First-principles data

| Compound | Space group | System | observed | Method | Remark | Result |
|---|---|---|---|---|---|---|
| Ga4PAs2Sb | R3m | - | - | PET-OMAD-S (machine-learned potential) | - | B_0 62 GPa |
| trigonal LiCuO2 | P3m1, #156 | - | - | DFT-PBE | doubtful: it includes the strain energy of another functional's geometry | relative energy vs. the C2/m polymorph 147.3 meV per atom |
| rhombohedral Sc3Ga3WO12 | R3, #146 | fixed In3Ga3WO12 cell | - | DFT (LDA) | - | calculated E_g^dir 3.295 eV |
| trigonal Fe3Co4Ni2Si3 | P-3m1, #164 | - | - | DFT-PBE | - | V/N 11.2 Å3/atom |
| cubic ZnMn2Te4 | Fd-3m, #227 | +1.6% isotropic strain within the (110) plane | - | rev-vdW-DF2 | - | density of states within about 0.4 eV of the Fermi energy 0.525 states/eV per atom; near-E_F spin polarization 33.62 %; maximum site-projected spin moment 3.758 μ_B |
| hexagonal In2GaAlS6 | P-6m2, #187 | under an applied pressure of 3 GPa | - | DFT-PBE | - | average electron effective mass 0.13 m_e |
| hexagonal Li6CSe | P-6m2, #187 | - | - | DFT-PBEsol | - | density of states within about 0.2 eV of the Fermi energy 0.104 states/eV per atom |
| hexagonal In2GaAlSe6 | P-6m2, #187 | - | - | SevenNet-l3i5 (machine-learned potential) | - | V/N 25.6 Å3/atom |
| orthorhombic Ru11Rh | Amm2, #38 | - | - | GFN1-xTB (tight binding) | - | softest optical mode frequency at q = 0 (negative if unstable) 95.84 cm⁻¹ |
| cubic MnFeNi6 | Fm-3m, #225 | - | - | DFT-PBE | - | C44 134.4 GPa; maximum site-projected spin moment 3.214 μ_B; isotropic Poisson ratio (VRH) 0.277; longitudinal sound velocity v_l (polycrystalline) 6.108 km/s; transverse wave speed c_T in a polycrystalline solid 3.391 km/s; Debye temperature from elastic constants 501.9 K |
| rhombohedral TlInSSe | R3m, #160 | - | - | DFT-PBE | - | C13 27.94 GPa; C33 67.06 GPa; C44 21.70 GPa; isotropic Poisson ratio (VRH) 0.290; longitudinal sound velocity v_l (polycrystalline) 3.257 km/s; transverse wave speed c_T in a polycrystalline solid 1.772 km/s |
| hexagonal molybdenum phosphide (MoP) | P-6m2, #187 | -2% isotropic strain within the (0001) plane | unstrained MoP (P-6m2): volume = 14.35 Å³/atom (diffraction) | DFT-PBEsol | - | V/N 13.8 Å3/atom |
| Ga5P4As | I-4m2 | - | - | GFN1-xTB (tight binding) | - | arithmetic mean of the Voigt and Reuss shear moduli 37.44 GPa; Hill-averaged Young's modulus 94.60 GPa; C11 123.0 GPa; C12 28.04 GPa; C13 49.00 GPa; C33 101.6 GPa |
| rhombohedral InGaNSb | R3m, #160 | +2.4% isotropic strain within the (10-10) plane | - | SevenNet-l3i5 (machine-learned potential) | - | V/N 22.9 Å3/atom |
| hexagonal LiMgPt4 | P-6, #174 | - | - | DFT-PBEsol | - | formation energy from the elements -0.51 eV per atom |
| tetragonal Pb2ZrNbO6 | P4mm, #99 | - | - | SevenNet-0 (machine-learned potential) | - | V/N 14.6 Å3/atom |
| hexagonal InGaO3 | P63/mmc, #194 | -1% isotropic strain within the (0001) plane | - | DFT-PBE | doubtful | harmonic average of the effective mass of holes over crystal directions 1.672 m_e |
| monoclinic HfTi2NiSi4 | Pm, #6 | - | - | DFT-PBE | - | density of states within about 0.2 eV of the Fermi energy 0.544 states/eV per atom |
| cubic cesium strontium fluoride (CsSrF3) | Pm-3m, #221 | - | a = 4.75 Å | DFT-PBEsol | - | calculated density 4.323 g/cm^3; average nearest-neighbor distance 2.567 Å; lattice parameter along the a axis 4.742 Å; Sr-site bond length averaged over the 6 nearest neighbours 2.371 Å |
| Sc2GaAlS6 | R3 | +2% uniaxial strain along [0001] | - | PET-OMAD-S+D3(BJ) (machine-learned potential) | - | E(ε) − E(0) 2.001 meV per atom; axial stress under uniaxial loading (tensile positive) 1.726 GPa |
| monoclinic CoNiSi2 | P21, #4 | - | - | MACE-MPA-0 (machine-learned potential) | - | V/N 10.9 Å3/atom |
| orthorhombic Na2CoGaF7 | Imma, #74 | - | - | PBE+U | - | formation energy from the elements -2.84 eV per atom |
| rhombohedral CsGeBr3 | R3m | -1% biaxial strain in the (0001) plane | - | DFT-PBE | - | softest optical mode frequency at q = 0 (negative if unstable) 18.33 cm⁻¹ |
| TaWAl10 | P312 | - | - | EAM (force field) | - | B_0 70 GPa |
| monoclinic TiTaWN3 | Pm, #6 | under an applied pressure of 4.5 GPa | - | r²SCAN+rVV10 | - | density of states within about 0.4 eV of the Fermi energy 0.181 states/eV per atom |
| orthorhombic silicon carbide (SiC) | Pmm2, #25 | - | SiC (phase not stated): formation enthalpy = -65.3 kJ/mol (298 K) | DFT-PBEsol | doubtful: it includes the strain energy of another functional's geometry | formation energy from the elements 0.46 eV per atom |
| tetragonal Sr2TiSnO6 | I4/m, #87 | - | - | SCAN | - | calculated band gap 3.52 eV |
| SnGeSiSe6 | P2 | +1.6% biaxial strain in the (100) plane | - | HSE06@PBE | - | calculated E_g^dir 1.041 eV |
| Mg4CdPdAs4 | Pm | - | - | MACE-MPA-0 (machine-learned potential) | - | arithmetic mean of the Voigt and Reuss shear moduli 13.42 GPa; Hill-averaged Young's modulus 37.27 GPa; isotropic Poisson ratio (VRH) 0.389; longitudinal sound velocity v_l (polycrystalline) 3.898 km/s; transverse wave speed c_T in a polycrystalline solid 1.663 km/s; Debye temperature from elastic constants 202.6 K |
| HfTiSi2 | Cmmm | - | - | DFT-r2SCAN | - | formation energy from the elements -0.46 eV per atom |
| orthorhombic PbSrRu2O6 | Imm2, #44 | - | - | revTPSS | - | density of states within about 0.2 eV of the Fermi energy 0.399 states/eV per atom; near-E_F spin polarization -37.89 %; maximum site-projected spin moment 1.279 μ_B |
| As2Br2ClI3 | - | isolated sheet | - | PBEsol+D3 | - | formation energy from the elements -0.66 eV per atom |